1. Hg2 S4 Tl2 Zn1 in #15: HSE06 calculated energy band gap 1.81 eV
2. Ge8Te7Se in R3m: r²SCAN+D4 with independent particles and HSE06's gap, at long wavelengths zero-frequency birefringence at the independent-particle level 0.462, static refractive index in the independent-particle approximation 5.26
3. ordered Ga0.5Al0.5P in #33: r²SCAN cell volume per atom 20.4 A^3/atom
4. Cu1 Mg1 O6 Pt2 in #65: r²SCAN+U maximum local magnetic moment 0.60 μ_B, spontaneous magnetization 0.00 T, energy change from FM to the most stable non-FM ordering -3 meV per magnetic atom
5. Nb4SiSb2 in I4/mcm, gap: HSE06: r²SCAN, with independent particles thickness giving an optical density (OD) of 3 at a wavelength of 193 nm 44 nm, film refractive index at 193 nm 1.87, extinction coefficient κ of the film at a wavelength of 193 nm 2.40
6. ordered In0.25Ga0.75Sb(210) surface in #215: r²SCAN+rVV10 surface energy σ 0.76 J m-2
7. ordered Ta0.75Nb0.25C(100) surface in #221: r²SCAN surface energy σ 1.61 J m-2
8. Be6 O12 Si5 in #217: PBEsol calculated smallest direct band-gap energy E_g,dir 4.79 eV
9. β-GaO(OH) in Pmn21: HSE06 calculated energy band gap 5.16 eV [observed: GaO(OH) (Pnma): band gap = 4.9 eV (nanostructure, UV-vis absorption)]
10. Mo3AlGe4Si in C2: r²SCAN total magnetic moment per atom 0.00 μB per atom
11. Cu1 O4 Pd3 in #58: r²SCAN+U incompressibility 176 GPa
12. ordered WGe0.25Si1.75 in #123: r²SCAN mass density 10.08 g cm⁻³, cohesive energy 5.69 eV/atom, Fermi-level density of states 0.386 per eV per atom
13. Ga2 Ge1 N4 Zn1 in #31, temperature: 300: HSE06 c-axis lattice thermal conductivity at 300 K from the Boltzmann transport equation with HSE06 95.47 W m-1 K-1
14. Ba1 Ca1 Hg1 Sb2 in #36: r²SCAN+rVV10 enthalpy of formation -0.92 eV/atom
15. LuVO3 perovskite: r²SCAN+U (remark: without LO-TO splitting) maximum zone-center phonon frequency (no LO-TO splitting) 658 1/cm
16. Zr2CH2 in P-3m1: optB86b-vdW total magnetic moment per atom 0.00 μB per atom
17. As4 Be1 Sn2 Zn1 in #82: TASK calculated TASK lowest direct band gap minus fundamental band gap 0.02 eV
18. O6 Sn2 Th1(10-1) surface in #12: r²SCAN surface energy σ 0.99 J m-2
19. Ba1 Se7 Tl4 in #31: HSE06 calculated energy band gap 0.99 eV
20. Li1 N4 Ti1 V1 Zn1 in #7: r²SCAN mass density 4.09 g cm⁻³, E_hull (compound itself excluded from the hull) 42 meV atom⁻¹, cohesive energy 4.99 eV/atom
21. Au1 Cu1 Ga2 Te4 in #82: HSE06 calculated energy band gap 0.84 eV
22. La4 O27 Ti2 W7 in #150, wavelength: 633, thickness: 10: r²SCAN, for the best-conducting or the mean polarisation lowest plasmon energy for the most conductive or the average polarisation 2.23 eV
23. O14 Ta6 Ti3 in #2: r²SCAN+U shear modulus G 80 GPa, E-modulus 207 GPa
24. Ti2Nb3MoGa2 in C2: a learned potential, on a structure that the potential relaxed and DFT didn't mean atomic volume of the structure optimised with a machine-learned potential and not with DFT 16.41 A^3/atom, MLFF formation energy E_form of the MLFF-optimised structure without DFT re-optimisation -0.237 eV/atom, energy relative to competing phases from a machine-learning potential, on a geometry optimized with the potential but not with DFT 114 meV atom⁻¹